First-principles data

PET-MAD-S 1.6 (machine-learned potential) gives MoRu9W2 (P-3m1, #164) a formation energy of 0.03 eV/atom.

PET-OMAD-S+D3(BJ) (machine-learned potential) predicts that Ag2Se2Sr (I4/mmm, #139) has a volume of 21.4 Å³/atom.

LDA gives MoNbTa2 (F-43m, #216) (lattice parameters set to NbW2Mo values) a density of states within about 0.2 eV of the Fermi level of 0.945 states/eV per atom.

LDA gives IrPtScSn (I-4m2, #119) a formation energy of -0.83 eV/atom.

r²SCAN predicts that ordered GaP0.2Sb0.8 (R3m, #160) (lattice parameters set to In5PSb4 values) has a mean distance to the nearest neighbour of 2.729 Å and a mean distance from the Ga site to its 4 nearest neighbours of 2.786 Å.

PET-OMAD-S+D3(BJ) (machine-learned potential) gives CrVO4-type InO4V a mean lattice thermal conductivity at 300 K of 10.37 W/(m K) and a mean lattice thermal conductivity at 300 K with a single isotope of each element of 10.38 W/(m K).

BEEF-vdW gives BrI (P21/c, #14) (at p = 4 GPa) a lowest optical phonon at the zone centre (negative if imaginary) of 24.98 cm⁻¹.

PET-OMat-S (machine-learned potential) predicts that C40 CrSi2 (biaxially strained by -1% in the (0001) plane) has a volume of 11.7 Å³/atom. Experimentally, unstrained CrSi2 (P6422) has a volume of 12.02 Å³/atom (diffraction).